Computed values

Calculations on antifluorite K2S(111) (film thickness 4.2 Å) with PBEsol yield a calculated minimum direct energy gap of 2.160 eV.

With HSE06, we obtain for orthorhombic Al2CO(100) (space group Ima2) (film thickness 7.9 Å) a calculated minimum direct energy gap of 1.221 eV.

Calculations on the (101) surface of defect stannite ZnIn2Se4 (space group I-42m) (15.3 Å film) with HSE06@PBE yield a calculated minimum direct energy gap of 1.775 eV. Experimentally, ZnIn2Se4 (I-42m) has a band gap of 1.82 eV (film, 293 K, optical absorption).

With HSE06@PBE, we obtain for monoclinic GaAlIn3P5(010) (space group Cm) (film thickness 8.1 Å) a calculated minimum direct energy gap of 1.948 eV.

Calculations on a freestanding sheet of orthorhombic Sn2SSe (space group Pmc21) (layer count 1) with PBE0@PBE yield a calculated minimum direct energy gap of 2.399 eV.

With PW91, we obtain for alpha-Li2O(110) (film thickness 14.7 Å) a calculated minimum direct energy gap of 3.428 eV.

Calculations on the (100) surface of Cd2ZnS3 (space group C2) (18.0 Å film) with PBE yield a calculated minimum direct energy gap of 1.892 eV.

With HSE06@PBE, we obtain for a freestanding sheet of rhombohedral B4N3P (space group R-3m) (2-layer) a calculated minimum direct energy gap of 4.380 eV.

Calculations on trigonal Zn3MgS2Se2(11-20) (space group P3m1) (film thickness 10.0 Å) with HSE06@PBE yield a calculated minimum direct energy gap of 3.133 eV.

Calculations on a freestanding sheet of rhombohedral GaInS2 (space group R3m) (layer count 1) with PBEsol+D3 yield a calculated minimum direct energy gap of 2.038 eV.

Calculations on the (100) surface of GaAl4P3As2 (space group Imm2) (7.9 Å film) with HSE06@PBE yield a calculated minimum direct energy gap of 2.064 eV.

Calculations on the (100) surface of CuBiOTe (space group P4/nmm) (4.0 Å film) with r2SCAN (remark: doubtful: the gap is so narrow that the bands may be crossed or inverted) yield a calculated minimum direct energy gap of 0.816 eV.

With HSE06, we obtain for hexagonal HgS(10-10) (space group P63mc) (film thickness 3.7 Å) a calculated minimum direct energy gap of 1.452 eV. Experimentally, bulk HgS (P3121) has a band gap of 2.0 eV (red form).

With HSE06@PBE, we obtain for orthorhombic BiF3(010) (space group Pnma) (film thickness 7.2 Å) a calculated minimum direct energy gap of 5.972 eV.

With HSE06@PBE, we obtain for the (11-20) surface of BaCa2Sb2 (space group P-3m1) (10.2 Å film) a calculated minimum direct energy gap of 1.952 eV.

Calculations on rhombohedral WSiC2(11-20) (space group R3m) (film thickness 6.2 Å) with PBEsol (remark: doubtful: the gap is so narrow that the bands may be crossed or inverted) yield a calculated minimum direct energy gap of 0.277 eV.

With r2SCAN, we obtain for trigonal AlInNSb(11-20) (space group P3m1) (film thickness 5.8 Å) (remark: doubtful: the gap is so narrow that the bands may be crossed or inverted) a calculated minimum direct energy gap of 0.419 eV.

Calculations on a sheet of W2Se3Te (space group C2/m) (1 layer) with HSE06@PBE yield a calculated minimum direct energy gap of 1.988 eV.

With PBEsol, we obtain for 9R-ZnS(11-20) (space group R3m) (film thickness 7.6 Å) a calculated minimum direct energy gap of 2.650 eV. Experiment gives bulk ZnS (sphalerite, F-43m) a band gap of 3.6 eV (at Γ).

Calculations on monoclinic Ti3Mg2O8(100) (space group C2/m) (film thickness 14.6 Å) with PBE+U yield a calculated minimum direct energy gap of 3.053 eV.

With HSE03, we obtain for tetragonal RbCsFCl(110) (space group P4mm) (film thickness 12.6 Å) a calculated minimum direct energy gap of 5.638 eV.

With PBE0@PBE, we obtain for a sheet of WMoTe4 (space group Pmma) (2 layers) a calculated minimum direct energy gap of 2.133 eV.

Calculations on the (100) surface of InGaS3 (space group C2/m) (8.0 Å film) with HSE06 yield a calculated minimum direct energy gap of 2.777 eV. As measured, bulk InGaS3 (P61) has a band gap of 2.73 eV (imaging spectroscopic ellipsometry).

Calculations on trigonal SnPb2Se3(11-20) (space group P-3m1) (film thickness 4.3 Å) with HSE06 yield a calculated minimum direct energy gap of 2.011 eV. In the lab, SnPb2Se3 (alloy, Fm-3m) shows a band gap of 0.1 eV (film, doped, 2 K, infrared Landau-level magneto-spectroscopy).